Compound, Symmetry, Case, experiment, Method, Remark, Result
InGa3N4, P3m1, -, -, PET-OMat-S (machine-learned potential), -, volume 12.8 Å3/atom
cubic PbBaO3, Pm-3m, -, PbBaO3 (C2/m): volume 15.47 Å³/atom (diffraction), GGA-PBEsol, -, volume 15.8 Å3/atom
orthorhombic ordered TiGa0.5Al0.5, Cmmm, -, -, GGA-PBE, -, lattice parameter a 5.613 Å; lattice constant b 8.066 Å; lattice constant c 2.820 Å; density 5.006 g/cc; average distance from each atom to its closest neighbor 2.806 Å
Sr2TiZrO6, P4mm, -, -, GGA-PBE, doubtful: it includes the strain energy of another functional's geometry, formation enthalpy -3.16 eV/atom
hcp Cd, P63/mmc, -, -, r2SCAN+D3(BJ), -, DOS near EF (about ±0.2 eV) 0.206 states/eV per atom; avg. Fermi velocity vF 14.88 10⁵ m/s
ordered Cd0.25Mg0.75O, -, atomically thin sheet, -, GGA-PBEsol, doubtful, electron affinity χ 3.13 eV
InB2Sb3, P3m1, at 1.5 GPa, -, GGA-PBE, -, volume 22.7 Å3/atom
Al5InN6, P31m, -, -, GGA-PBE, -, lattice parameter a 5.542 Å; lattice constant c 5.148 Å; density 4.048 g/cc; average distance from each atom to its closest neighbor 1.920 Å; minimum distance from Al to its nearest neighbors 1.877 Å; distance from aluminum to the furthest atom in its first coordination sphere 1.941 Å